Simulation summary

LiRh in P-6m2, neutral Li vacancy, 36-atom cell, Li-rich | LDA (remark: doubtful: it includes the strain energy of another functional's geometry) | E_f: 1.82 eV
tetragonal ordered AlP0.8As0.2 in I-4 | LDA | reciprocal of the direction-averaged inverse hole effective mass: 0.309 m_0
trigonal InGaAsSb in P3m1, (11-20) facet, t_film = 8.7 Å | PET-OMAD-S (machine-learned potential) | surface energy σ: 0.31 J m⁻²
rhombohedral Li5Sn2 in R-3m, (0001) facet, t_film = 6.6 Å | PBE+SOC (remark: doubtful: it includes the strain energy of another functional's geometry) | surface energy σ: 0.66 J m⁻²
rutile VO2 in P42/mnm, (100) surface, 11.5 Å film | r²SCAN | computed bandgap: 0.00 eV [measured: bulk VO2 (monoclinic M1, P21/c): band gap 0.6 eV]
monoclinic Ge2Sc2SeTe4 in Cm, Pb(Sc) defect (next to 2 Se and 4 Te), substituted fraction x = 1/8 | r2SCAN+rVV10 (remark: doubtful: it includes the strain energy of another functional's geometry) | energy of substitution: 2.85 eV
trigonal W3MoSe5Te3 in P3m1, neutral Te(W) defect (site 2 of 3), 36-atom host supercell | rev-vdW-DF2 | mean radial shift ⟨Δr⟩ of the defect's first neighbours (negative if inward): 0.303 Å | max. displacement of host atoms: 0.615 Å
monoclinic IrCoGeSi in P2_1, (001) facet, t_film = 4.7 Å | SevenNet-0 (machine-learned potential) (remark: doubtful) | surface energy σ: 0.89 J m⁻²
hexagonal LiCl in P6_3mc, (11-20) facet, t_film = 13.7 Å | PBE+D3(BJ) | CBM depth below vacuum: 1.91 eV
trigonal TiTaNbC3 in P3m1, (11-20) facet, t_film = 6.2 Å | PBE (remark: doubtful: it includes the strain energy of another functional's geometry) | surface energy σ: 3.46 J m⁻²
GaAl3As2Sb2 in Pm | PBEsol | average volume per atom: 25.9 Å³/atom
In2TeSe, sheet | r²SCAN | formation energy from the elements: -0.55 eV/atom
tetragonal BaTeS2 in P-42_1m | r²SCAN | average volume per atom: 27.6 Å³/atom
hexagonal TaNb2N3 in P-6m2, neutral V(Ta) defect, 24-site supercell, all Δμ = 0 relative to the elemental phases | AM05 (remark: doubtful: it includes the strain energy of another functional's geometry) | E_f: 4.30 eV
Sn2Pt2Se7S, 2D sheet | r²SCAN (remark: doubtful: it includes the strain energy of another functional's geometry) | E_mix (reference: SnPtS4 and SnPtSe4 sheets of the same type): 6.798 meV atom⁻¹
AuAg2 in P-3m1, (10-11) surface, 9.6 Å film | PBE | near-Fermi-level density of states (DOS, window half-width ≈ 0.2 eV): 0.303 states/eV per atom
rhombohedral Zn4S2SeTe in R3m, neutral V(Se) defect, 32-atom host supercell | PBE | mean radial shift ⟨Δr⟩ of the defect's first neighbours (negative if inward): -0.092 Å | max. displacement of host atoms: 1.069 Å
TaAsBr, 2D sheet | r²SCAN (remark: doubtful) | vacuum work function: 4.05 eV
WNi4 in I4/m | PBE | lattice parameter along the a axis: 5.745 Å | c: 3.555 Å | ρ: 11.85 g/cm^3 | nearest-neighbor distance averaged over all atoms: 2.539 Å | shortest interatomic contact: 2.538 Å [measured: a = 5.73 Å (tI10)]
ZrSnS4, (110) film, about 8 Å thick ({100} on the underlying cubic axes), with Te for the outermost S | HSE06@PBE | CBM depth below vacuum: 4.97 eV
Hf2TiC3 in P-3m1, (10-10) surface, 11.2 Å film | PBE | nearest-neighbor distance averaged over all atoms: 2.155 Å | geometric slab thickness excluding atomic radii: 9.924 Å | shortest interatomic contact: 2.038 Å
orthorhombic FePtNi2 in Pmmm, (110) facet, t_film = 4.2 Å | PET-OMat-S (machine-learned potential) | surface energy σ: 1.78 J m⁻²
SnGeSSe in Pmc21, (110) surface, 11.7 Å film | PBEsol | ionization potential (IP): 4.89 eV
orthorhombic Hg2ZnSTe2 in Imm2, neutral Te(S) defect, 30-site supercell, all Δμ = 0 relative to the elemental phases | PET-OMat-S (machine-learned potential) | E_f: 0.06 eV
NaCl-type LaTe, (001) facet, t_film = 6.4 Å | PBEsol | near-Fermi-level density of states (DOS, window half-width ≈ 0.2 eV): 0.531 states/eV per atom
zinc-blende AlN, Ge(Al) defect, doped with 6.25% germanium | PBEsol | lattice parameter along the a axis: 4.381 Å | mean distance between the dopant and its 4 nearest neighbours: 1.885 Å | relative variation of the volume per atom: 0.222 %
alpha-Si3N4, C(N) defect (site 1 of 4), substituted fraction x = 1/16 | PBE+D3 (remark: doubtful: it includes the strain energy of another functional's geometry) | energy of substitution: 3.48 eV
hexagonal SrCuSb in P6_3/mmc, Se(Sb) defect, substituted fraction x = 1/8 | revPBE+D3(BJ) (remark: doubtful: it includes the strain energy of another functional's geometry) | energy of substitution: -0.21 eV
Ba2HfO4 in I4/mmm, (001) surface, 20.4 Å film | SevenNet-l3i5+D3(BJ) (machine-learned potential) | surface energy σ: 0.70 J m⁻²
InN in F-43m, (110) surface, 8.8 Å film | PBEsol | nearest-neighbor distance averaged over all atoms: 2.116 Å | geometric slab thickness excluding atomic radii: 7.168 Å | shortest interatomic contact: 2.060 Å
SrAl2Si2 in P-3m1, Y substituting for Sr, 1 in 6 | PBE | lattice parameter along the a axis: 4.211 Å | c: 7.248 Å | mean distance between the dopant and its 6 nearest neighbours: 3.048 Å | relative variation of the volume per atom: -2.308 %
tetragonal TiS2 in I-42d, (110) facet, t_film = 9.6 Å | PBEsol (remark: doubtful: the cells may differ in a second way, such as a distortion that only some of them made, so their differences needn't come from the stated change) | CBM depth below vacuum: 5.29 eV